Simulation summary

Crystal	Space group	System	expt.	Theory	Remark	Result
Mg3ZnO4	No. 123	-	-	r2SCAN	-	energy relative to the R-3m structure -1.48 meV/atom
Ga4P2AsSb	No. 38	-3% strain applied along the [100] axis	-	GFN1-xTB (tight binding)	-	volume 24.0 Å³ per atom
PtPdS4	-	sheet, +3% biaxial strain in its plane	-	r2SCAN	-	ionization potential 6.48 eV
PbGe2	No. 164	-	-	LDA	-	elastic constant C33 106.5 GPa; elastic constant C44 28.12 GPa; Poisson's ratio (Hill average) 0.252; longitudinal speed of sound in a polycrystal 3.600 km/s; transverse speed of sound in a polycrystal 2.072 km/s; elastic Debye temperature 229.1 K
ZrS2	-	2D form	-	PBE	without LO-TO splitting	top optical phonon 334 cm⁻¹
SnGeS2Te2	No. 6	at p = 1.5 GPa	-	PBE+D3(BJ)	-	lattice constant a 5.848 Å; lattice constant b 3.772 Å; lattice constant c 6.459 Å; density 5.983 g/cm³; mean distance to the nearest neighbour 2.649 Å; shortest distance from S to its first shell of neighbours 2.387 Å
LiAg2P	No. 225	-	-	PBE	-	density of states within about 0.2 eV of the Fermi level 0.121 states/eV per atom
w-BN	P63mc	+2% uniaxial strain along [0001], other dimensions held	BN (hexagonal (layered), P63/mmc): smallest direct gap 6.42 eV (film, 300 K, photocurrent excitation spectroscopy)	PBE0@PBE	-	calculated smallest direct gap 10.30 eV
LiBiO3	No. 167	-	-	PBE	-	energy of formation -1.18 eV per atom
K2BrI	P4/mmm	+6.75% shear strain between [100] and [001]	-	PBE	without LO-TO splitting	top optical phonon 133 cm⁻¹
Sr2GaSbO6	No. 123	-	-	PBE	without LO-TO splitting	top optical phonon 702 cm⁻¹
MoSeTe	No. 187	-1% equibiaxial strain in (0001)	-	PBE+D3(BJ)	-	lowest optical phonon at the zone centre (negative if imaginary) 32.17 cm⁻¹
PdPtGeSi	No. 6	-	-	r2SCAN	-	density of states within about 0.2 eV of the Fermi level 0.245 states/eV per atom
Pb3HgS3Se	No. 6	-	-	PBEsol	-	calculated smallest direct gap 1.147 eV
RbCuInN2	No. 115	-	-	LDA	-	volume 18.9 Å³ per atom
Ca2ScNbO6	P4/mmm	at 3 GPa	-	PBEsol	-	change in volume -1.721 %
HfNb2V3N6	No. 156	-1% strain applied along the [11-20] axis	-	PBE	-	volume 9.8 Å³ per atom
ZrMoN2	No. 187	-	-	PBEsol	-	lattice constant a 2.937 Å; lattice constant c 5.811 Å; density 8.235 g/cm³; mean distance to the nearest neighbour 2.190 Å; shortest distance from Mo to its first shell of neighbours 2.145 Å; longest distance from Mo to its first shell of neighbours 2.145 Å
Ca2Mg2OF6	No. 59	-2% equibiaxial strain in (001)	-	PBEsol	-	calculated smallest direct gap 4.724 eV
CdSiAs2	No. 156	using the PbSiAs2 cell parameters	-	LDA	-	mean distance to the nearest neighbour 2.459 Å; mean distance from the Cd site to its 4 nearest neighbours 2.592 Å
Cu2InAlSe4	No. 164	-	-	PBEsol+D3	-	volume 23.2 Å³ per atom
WPCl	No. 187	at p = 1 GPa	-	PBE+D3(BJ)	-	change in volume -1.513 %
GeSnSSe	No. 160	-	-	PBEsol	-	volume 22.8 Å³ per atom
MoGe	No. 198	-1% equibiaxial strain in (001)	-	PBEsol	-	density of states within about 0.2 eV of the Fermi level 0.721 states/eV per atom; energy relative to the unstrained cell 4.141 meV/atom; mean in-plane stress, positive in tension -4.313 GPa